Simulation summary

| crystal | space group | method | remark | ΔEf [eV/atom] | experiment |
|---|---|---|---|---|---|
| Mg2HgSnSe4 | Pmm2, orthorhombic | HSE | doubtful: it includes the strain energy of another functional's geometry | -0.78 | - |
| SrSnS2 | Amm2, orthorhombic | rev-vdW-DF2 | - | -1.45 | - |
| CsPbBr3 | I4/mcm | GGA-PBEsol | - | -1.42 | - |
| Na2WF6 | Immm | r²SCAN | - | -2.70 | - |
| MnPt3 | P4/mmm, tetragonal | OFR2 | not the ground state | -0.25 | - |
| Ti2MoCoIr2Si3 | Amm2, orthorhombic | r²SCAN-L | doubtful: it includes the strain energy of another functional's geometry | -0.71 | - |
| Pd2Cd | P63/mmc | DFT-LDA | doubtful: it includes the strain energy of another functional's geometry | -0.30 | - |
| CrAg3 | Pm-3m | DFT-LDA | - | 0.40 | - |
| C26H8Cl2F14N2O4 | P-1 | DFT-LDA | - | -0.78 | - |
| thallium(I) oxide | R-3m, rhombohedral | MACE-MPA-0+D3(BJ) (machine-learned potential) | - | -0.69 | formation enthalpy -179 kJ/mol, or -0.617 eV per atom |
| ordered W2.5Mo0.5Ni | P-4m2, tetragonal | r²SCAN | - | 0.15 | - |
| Pt3Ti2CuAl6 | Cmmm, orthorhombic | GGA-PBEsol | - | -0.68 | - |
| Lu5Sb3S | P63/mcm, hexagonal | PET-OMAD-S (machine-learned potential) | - | -1.19 | - |
| MnNi2In3 | P4/mmm | GGA-PBEsol | - | -0.01 | - |
| Ir4ZnGa3 | P4/mmm, tetragonal | PET-MAD-S 1.6 (machine-learned potential) | - | -0.44 | - |
| CeFeGe2 | Cmcm, orthorhombic | MS0 | - | -0.47 | - |